Hf4CN2 (I-4m2), -1.5% uniaxial strain along [110]
functional: PET-OMat-S (machine-learned potential)
V/N: 13.5 Å³/atom

ordered InSe₀.₅S₀.₅ (P3m1), at 4.5 GPa
functional: LDA
V/N: 24.2 Å³/atom

Sc5PtSb3 (P63/mcm)
functional: MACE-MPA-0 (machine-learned potential)
V/N: 21.7 Å³/atom

AuTe₂I (Pmma), -0.8% uniaxial strain along [010]
functional: r2SCAN
V/N: 31.8 Å³/atom
expt.: unstrained AuTe2I (Pmma): volume = 30.24 Å³/atom (diffraction)

CaSnO3 (R3m), at 8 GPa
functional: CHGNet 0.3.0 (machine-learned potential)
V/N: 13.0 Å³/atom
expt.: CaSnO3 (Pm-3m) at ambient pressure: volume = 10.97 Å³/atom (diffraction)

B2 cobalt aluminide, at 3 GPa
functional: PBEsol
V/N: 11.2 Å³/atom

TiZrHf₂O₈ (Pmm2)
functional: LDA
V/N: 10.3 Å³/atom

Ge2ZnH6 (I4/mmm)
functional: PBEsol
V/N: 9.2 Å³/atom

Hf2ZrSn3N8 (P1)
functional: MACE-MPA-0 (machine-learned potential)
V/N: 15.5 Å³/atom

SnHfS₄ (P-4m2), at 6 GPa
functional: PBEsol
V/N: 19.5 Å³/atom

CoIrRuTa (Pmmm), -1.5% biaxial strain in the (100) plane
functional: r2SCAN
V/N: 13.6 Å³/atom

Mn₁₇Gd₂C₃ (R-3m)
functional: PBE+U
V/N: 12.1 Å³/atom

Al₄P₂AsSb (Pmm2), at 3 GPa
functional: PET-OMat-S (machine-learned potential)
V/N: 22.7 Å³/atom

RbSnBr3 (Pm-3m)
functional: TPSS
V/N: 40.3 Å³/atom

CrTiC₂ (P4/mmm)
functional: r²SCAN+rVV10
remark: doubtful
V/N: 9.2 Å³/atom

InGa3As2Sb2 (P3m1), +1.6% biaxial strain in the (0001) plane
functional: PET-MAD-S 1.6 (machine-learned potential)
V/N: 28.0 Å³/atom

W3MoSSe7 (P3m1)
functional: PBE+D3(BJ)
V/N: 19.5 Å³/atom

Al₂NiTa (I4/mmm), at 4.5 GPa
functional: PBE
V/N: 14.4 Å³/atom

ordered Hf₀.₅Zr₀.₅O₂ (P-4m2), -0.5% biaxial strain in the (110) plane
functional: MACE-MPA-0 (machine-learned potential)
V/N: 11.4 Å³/atom

WSiGe (P3212), -1.5% uniaxial strain along [0001]
functional: r²SCAN+D3(BJ)-ATM
V/N: 14.0 Å³/atom

chalcopyrite AgGaSe2 (I-42d)
functional: PBE
V/N: 25.8 Å³/atom
expt.: volume = 24.26 Å³/atom (diffraction)

Ge₂BiSb₃S₈ (R3m)
functional: rev-vdW-DF2
V/N: 23.5 Å³/atom

Rh₃Ir₃HfAs₄ (Amm2), -1% biaxial strain in the (100) plane
functional: rev-vdW-DF2
V/N: 15.8 Å³/atom

Ni₂RuPtSi₄ (Pm)
functional: SevenNet-l3i5 (machine-learned potential)
V/N: 13.5 Å³/atom

AuCsO (Cmcm)
functional: PBEsol
V/N: 29.7 Å³/atom
expt.: AuCsO (I4/mmm): volume = 26.54 Å³/atom (diffraction)

In2B3N4P (Imm2)
functional: PBE
V/N: 10.6 Å³/atom

Ag₃Ta (Pm-3m), -1.5% uniaxial strain along [111]
functional: EAM (force field)
V/N: 17.0 Å³/atom

scandium tantalate (P-4m2), at 1.5 GPa
functional: PBEsol
V/N: 10.3 Å³/atom

ordered InP₀.₅As₀.₅ (P-4m2)
functional: GFN1-xTB (tight binding)
V/N: 27.3 Å³/atom

LiF (Fm-3m), +1% uniaxial strain along [001]
functional: MACE-MPA-0 (machine-learned potential)
V/N: 8.7 Å³/atom
expt.: unstrained LiF (Fm-3m): volume = 8.17 Å³/atom (diffraction)

trirutile Cr₂TeO₆
functional: MACE-MPA-0 (machine-learned potential)
remark: not the ground state
V/N: 10.8 Å³/atom
expt.: volume = 10.35 Å³/atom (diffraction)

ordered CoSi₀.₂₅Ge₀.₇₅ (R3)
functional: PBEsol
V/N: 11.6 Å³/atom